{"formula": "high tridymite (silicon(IV) oxide)", "case": "external pressure of 2 GPa", "xc": "r²SCAN", "volume per atom [A^3/atom]": 16.7, "expt.": "SiO2 (P63/mmc) at ambient pressure: volume 15.23 Å³/atom (diffraction)"}
{"formula": "Sr2ZrRuO6", "sg": "I4/m", "case": "-1.5% (001) biaxial strain", "xc": "r²SCAN", "net magnetization [μB/atom]": 0.20}